First-principles data

Q: What does PET-OMat-S+D3(BJ) (machine-learned potential) give for indium gallium phosphide (In2GaP3) in Cmc2_1 (remark: without LO-TO splitting)?
A: The maximum zone-center phonon frequency (no LO-TO splitting) is 362 cm-1.

Q: What does SevenNet-0 (machine-learned potential) give for manganese iron aluminum antimonide (MnFeAlSb) in P2_1?
A: The softest optical mode frequency at q = 0 (negative if unstable) is 79.16 cm-1.

Q: What does rSCAN give for strontium indium vanadium oxide (SrInVO4) in I4mm (in the unit cell of SrInCrO4)?
A: The DOS within ~0.2 eV of E_F is 0.371 states/eV per atom.

Task: estimate the DFT-PBE result for PbSiAs2 in R3m.
Answer: DOS within ~0.2 eV of E_F 0.143 states/eV per atom

Q: What does DFT-PBE give for bismuth tantalum oxide (BiTaO4) in Cmc2_1 (+1.5% strain along the [100] axis, no transverse cell relaxation)?
A: The electron effective mass is 0.79 m0.

Task: estimate the PBE+U result for potassium silver cobalt oxide (KAg2CoO3) in Pnma.
Answer: calculated E_g sampled on the k-grid (possibly larger than the full-zone gap, set to 0 when less than 0.1 eV) 0.51 eV

Q: What does DFT-PBEsol give for lithium tin nitride (Li2SnN2) in P-3m1 (uniaxial strain ∥ [0001]: +1.5%)?
A: The E_strained − E_unstrained is 1.060 meV/atom.

Q: What does GFN1-xTB (tight binding) give for indium gallium aluminum nitride (In2GaAlN4) in Cm (uniaxial strain ∥ [100]: +0.75%)?
A: The atomic volume is 14.8 A^3/atom.

Q: What does EAM (force field) give for the Mo-Ag compound Mo7Ag in C2/m (-1% equibiaxial strain in (001))?
A: The E_strained − E_unstrained is 3.913 meV/atom and the avg. in-plane stress (+ = tension) is -3.967 GPa.

Task: estimate the DFT-PBEsol result for scandium gallium aluminum oxide (Sc2GaAlO6) in P-6m2 (-2.4% equibiaxial strain in (11-20)).
Answer: unit cell dimension a 3.219 Å, lattice constant c 11.34 Å, mass density 4.504 g/cc, average nearest-neighbor distance 1.911 Å, smallest first-neighbour distance of oxygen 1.822 Å and maximum first-shell bond length around oxygen 2.129 Å

Task: estimate the DFT-PBEsol result for Fe3Co2Pt in P-3m1 (+3.38% shear strain between [11-20] and [0001]).
Answer: average nearest-neighbor distance 2.419 Å, smallest first-neighbour distance of cobalt 2.383 Å and maximum first-shell bond length around cobalt 3.072 Å

Task: estimate the GFN1-xTB (tight binding) result for Ge2Si in I-4m2 (-2% biaxial strain in the (110) plane).
Answer: E_strained − E_unstrained 6.903 meV/atom and avg. in-plane stress (+ = tension) -2.397 GPa

Task: estimate the GFN1-xTB (tight binding) result for 2H-InAs (uniaxial strain ∥ [1-100]: -1%).
Answer: E_strained − E_unstrained 0.376 meV/atom and uniaxial stress (+ tensile, − compressive) -0.432 GPa

Q: What does DFT-r2SCAN give for bismuth niobium oxide (BiNbO4) in Pnna (shear strain of +4.5% between the [100] and [010] directions)?
A: The E_strained − E_unstrained is 2.469 meV/atom and the τ_shear is 1.354 GPa.

Q: What does DFT-PBE give for an isolated sheet of Al2PBr?
A: The IP is 4.95 eV.

Task: estimate the DFT-PBE result for Hf2AlKS5O in Amm2.
Answer: calculated electronic band gap 1.07 eV

Task: estimate the PBE+D3(BJ) result for tungsten titanium rhenium sulfide (WTi2ReS8) in P-6m2.
Answer: net magnetic moment μ 0.04 Bohr magnetons per atom

Task: estimate the WC result for Li2TeO3 in Cc (remark: doubtful).
Answer: harmonic mean of the directional hole effective masses 2.133 m0

Q: What does DFT-PBE give for a sheet of WReS3Se?
A: The DOS within ~0.2 eV of E_F is 0.528 states/eV per atom.

Q: What does PBE+D3(BJ) give for molybdenum rhenium tin sulfide (MoReSn2S8) in P3m1 (+1.5% equibiaxial strain in (0001))?
A: The lattice strain perpendicular to the (0001) planes is -0.561 %.

Task: estimate the r²SCAN+rVV10 result for copper tantalum oxide (CuTaO3) in Cmcm (remark: doubtful: it relaxed to a cell whose proportions differ from the given one's by over 8%; without LO-TO splitting).
Answer: maximum zone-center phonon frequency (no LO-TO splitting) 850 cm-1

Task: estimate the SevenNet-0 (machine-learned potential) result for Zn2SeTe in P3m1 (remark: without LO-TO splitting).
Answer: maximum zone-center phonon frequency (no LO-TO splitting) 185 cm-1

Q: What does RPBE give for zinc-blende CuCl in F-43m (uniaxial strain ∥ [001]: +2%)?
A: The calculated electronic band gap is 0.53 eV.
Experiment gives unstrained CuCl (F-43m) an optical gap of 3.2 eV (Z3 exciton absorption).

Q: What does DFT-PBE give for a sheet of WMoSe4 (+0.75% uniaxial strain in its plane, at right angles to a shortest lattice vector)?
A: The softest optical mode frequency at q = 0 (negative if unstable) is 98.95 cm-1.

Task: estimate the DFT-PBEsol result for an isolated sheet of cadmium chloride (CdCl2) (uniaxially strained in-plane by +1%, normal to a shortest lattice vector) (remark: without LO-TO splitting).
Answer: maximum zone-center phonon frequency (no LO-TO splitting) 232 cm-1

Task: estimate the DFT-PBEsol result for beryllium zinc oxide (BeZn3O4) in I-42m.
Answer: calculated min. direct gap 1.550 eV

Q: What does PET-MAD-S 1.6 (machine-learned potential) give for BeCd2ZnSe4 in Pm?
A: The atomic volume is 24.1 A^3/atom.

Task: estimate the PET-MAD-S 1.6 (machine-learned potential) result for strontium tungsten oxide (SrW6O18) in P6/mmm (remark: without LO-TO splitting).
Answer: maximum zone-center phonon frequency (no LO-TO splitting) 928 cm-1

Q: What does DFT-PBE give for GaInPSb in Pmm2?
A: The bulk modulus K is 50 GPa.

Task: estimate the DFT-r2SCAN result for Cu2Mg3O4Cl2 in I4/mmm.
Answer: DOS within ~0.4 eV of E_F 0.137 states/eV per atom

Task: estimate the HSE06@PBE result for a sheet of GaS (on the lattice of GaSe).
Answer: calculated min. direct gap 2.546 eV

Q: What does PET-OMat-S (machine-learned potential) give for Cd2Mg2SeTe3 in Pmmm?
A: The bulk modulus K is 49 GPa.